We ran DFT-PBEsol on Pb<sub>2</sub>SnTiO<sub>6</sub> (lead tin titanium oxide) (Fm-3m) and found that its electron effective mass is 0.28 m_e. In experiments on Bi (R-3m), the volume is 35.38 Å³/atom (diffraction). We ran SCAN on simple cubic Bi (Pm-3m) and found that its volume is 33.6 Å³/atom. We ran SCAN on a 2D sheet of HfSn<sub>2</sub>S<sub>5</sub>Se (+1.5% equibiaxial in-plane strain) (remark: doubtful) and found that its electron affinity is 5.71 eV. We ran PW91 on Co<sub>2</sub>Ni<sub>3</sub>Cu<sub>2</sub> intermetallic (R3m) (biaxially strained by -3% in the (0001) plane) and found that its magnetic moment is 0.70 μB/atom.